* Ga4HfO8 (C2/m): GFN1-xTB (tight binding) V/N 12.2 Å³ per atom
* rhombohedral Mg₂TiSiO₆ (R3), -2.4% uniaxial strain along [11-20]: rigid-ion Morse (force field) V/N 9.5 Å³ per atom
* FeB-type hafnium monosilicide: PET-OMAD-S (machine-learned potential) V/N 16.7 Å³ per atom [lab value: volume = 16.97 Å³/atom (diffraction)]
* tetragonal HfMoC₂ (P4/mmm): PET-MAD-S 1.6 (machine-learned potential) V/N 11.2 Å³ per atom
* orthorhombic ZrMoPI (Pmm2): DFT (LDA) V/N 20.6 Å³ per atom
* Ni (Fm-3m): DFT-PBE V/N 10.9 Å³ per atom [lab value: volume = 10.94 Å³/atom (diffraction)]
* orthorhombic SrNbO₃ (Cmcm): DFT-PBEsol V/N 12.6 Å³ per atom [lab value: SrNbO3 (Pnma): volume = 13.07 Å³/atom (diffraction)]
* trigonal NiZnSn₂ (P-3m1), -1% biaxial strain in the (0001) plane: SevenNet-l3i5 (machine-learned potential) V/N 19.7 Å³ per atom
* β-sodium disulfide (P6₃/mmc): DFT-PBEsol V/N 21.6 Å³ per atom [lab value: NaS (R-3m): volume = 26.23 Å³/atom (diffraction)]
* Fe6PtCu (P4/mmm): DFT-PBEsol V/N 11.7 Å³ per atom
* trigonal Hf₂NbC₃ (P-3m1): DFT-PBE V/N 12.1 Å³ per atom
* cubic lithium antimonide: DFT-PBE V/N 17.6 Å³ per atom [lab value: volume = 17.75 Å³/atom (diffraction)]
* trigonal ordered Ge₀.₅Si₀.₅O₂ (P312): rigid-ion Morse (force field) (remark: doubtful) V/N 18.9 Å³ per atom
* tetragonal W₂MnFe (P4/mmm): PET-OMat-S (machine-learned potential) V/N 13.6 Å³ per atom
* rhombohedral CuAl (R-3m): DFT-PBEsol V/N 13.3 Å³ per atom [lab value: CuAl (C2/m): volume = 14.03 Å³/atom (diffraction)]
* Li2FeCoO4 (I-4m2): DFT-PBEsol V/N 8.0 Å³ per atom
* tetragonal HfSF₂ (P4/mmm): r²SCAN+SOC V/N 20.6 Å³ per atom
* trigonal In₂AlAsSb₂ (P3m1), +1% biaxial strain in the (0001) plane: DFT (LDA) V/N 30.3 Å³ per atom
* La2Sb (I4/mmm), +1.6% biaxial strain in the (001) plane: DFT-PBE V/N 34.4 Å³ per atom [lab value: unstrained La2Sb (I4/mmm): volume = 32.32 Å³/atom (diffraction)]
* tetragonal Ba₃ZrTi₂O₉ (P4mm), at 15 GPa: PET-MAD-S 1.6 (machine-learned potential) V/N 12.5 Å³ per atom
* shandite-type Ni3Sn2S2 (R-3m): DFT-PBE V/N 16.8 Å³ per atom [lab value: volume = 16.25 Å³/atom (diffraction)]
* hexagonal AgIn (P-6m2): DFT (LDA) V/N 19.4 Å³ per atom
* orthorhombic Fe₂PtNi₅ (Pmmm), -3% biaxial strain in the (001) plane: EAM (force field) V/N 11.1 Å³ per atom
* monoclinic CuGaW₂O₈ (C2/c): DFT-PBEsol V/N 10.7 Å³ per atom